Computed values

At the r²SCAN level, Ag4TiTe4 [I-42m] shows a m_e* of 0.98 m0.
At the r²SCAN level, Hf3FeIr2 [P4/mmm] (+2.4% biaxial strain in the (001) plane) (remark: doubtful) shows a density of states within about 0.2 eV of the Fermi energy of 0.634 states/eV per atom.
According to LDA (VWN), Mg6RhPt5 [Cmmm] has a density of states within about 0.4 eV of the Fermi energy of 0.255 states/eV per atom.
At the B3LYP level, BeCd3Se6Sn2 [P3m1, #156] shows a calculated VBM–CBM gap of 1.29 eV.
At the PET-OMat-S (machine-learned potential) level, Cs2AgBr7 [I4/mmm] shows a volume per atom of 39.6 Å^3/atom.
According to GGA-PBEsol, Magnéli phase O15V8 (+0.75% uniaxial strain along [010]) has a volume per atom of 9.8 Å^3/atom. Experimentally, unstrained O15V8 (P-1) has a volume of 9.90 Å³/atom (diffraction).
At the TPSS level, CsCl-type SrTe [Pm-3m, #221] (at 1 GPa) shows a strong-absorption onset (α = 10 μm⁻¹) of 1.884 eV, a reflectance at 589 nm of 29.97 %, an index of refraction at 589 nm of 3.278, an optical extinction coefficient at a wavelength of 589 nm of 0.651, an index of refraction at 193 nm of 1.499 and an optical extinction coefficient at a wavelength of 193 nm of 2.350. When SrTe (Fm-3m) at ambient pressure is measured, the refractive index is 2.408 (at 589 nm).
At the r²SCAN level, FeY4Zn3 [P4/mmm, #123] shows a volume per atom of 22.3 Å^3/atom.
According to MS-B86bl, Al3NiRu2 [P4/mmm, #123] (+0.8% uniaxial strain along [001]) has a volume per atom of 13.0 Å^3/atom.
At the HSE level, Al7Ni5 [Pmm2, #25] shows a density of states within about 0.4 eV of the Fermi energy of 0.332 states/eV per atom.
At the GGA-PBEsol level, MgSr4Zn3 [I4/mmm, #139] shows a volume per atom of 29.6 Å^3/atom.
According to HSE, BaCaCo2O8 [C2, #5] (on the lattice of BaCaIr2O8) has a calculated VBM–CBM gap of 1.16 eV.